Formula; Symmetry; System; lab value; Method; Result
orthorhombic HfNbTiN3; No. 44; -; -; PET-OMat-S (machine-learned potential); "G_VRH 124.1 GPa; Hill Young's modulus EH 322.4 GPa; Poisson's ratio (Hill) 0.299; isotropic aggregate VP 6.849 km s⁻¹; polycrystalline transverse sound velocity 3.670 km s⁻¹; Debye temperature ΘD from the average sound velocity 551.2 K"
cubic Li23Gd6C; No. 225; -; -; PBE+U; ΔHf 0.0 eV per atom
δ3-MoN; -; -; volume 10.01 Å³/atom (diffraction); PBE; average volume per atom 10 A^3/atom
PbZrCO; P3m1; -; -; LDA; computed minimum direct band gap 0.376 eV
hexagonal BN; No. 187; -; BN (F-43m): volume 5.91 Å³/atom (diffraction); vdW-DF; average volume per atom 9 A^3/atom
alumotantite (AlTaO4); -; uniaxial strain ∥ [010]: -2%; -; PBE; direction-averaged hole mass mh (harmonic mean) 1.488 m_e
Sr4IrNiO8; Cmmm; -; -; PBE+U; magnetization M 0.0 μB/atom
monoclinic HfTi3Si3Ge; No. 6; -; -; PET-OMAD-S (machine-learned potential); softest optical mode frequency at q = 0 (negative if unstable) 121.7 cm^-1
hexagonal Ta2NbN3; No. 174; +0.5% (0001) biaxial strain; -; PBEsol; perpendicular strain ε⊥ along the (0001) normal -0.229 %
GeSiN2O; Cc; -; -; GW (G₀W₀@PBE); computed electronic band gap 6.0 eV
monoclinic TaNbN2; No. 5; -; -; PET-MAD-S 1.6 (machine-learned potential); average volume per atom 11 A^3/atom
Ti3NbN4; I4/mmm; -0.5% biaxial strain in the (110) plane; -; PBE; average volume per atom 10 A^3/atom
FeCo9; P-6m2; at 4.5 GPa; -; LDA; magnetization M 1.6 μB/atom
Pb6SeS2Te3; P31m; -; -; SevenNet-0 (machine-learned potential); average volume per atom 41 A^3/atom
hexagonal Na3Sb; No. 194; -; band gap 1.1 eV (α); HSE06@PBE; computed electronic band gap 1.0 eV
CdSnS3; R3m; -1.5% uniaxial strain along [1-100]; -; PBE+D3(BJ); average volume per atom 22 A^3/atom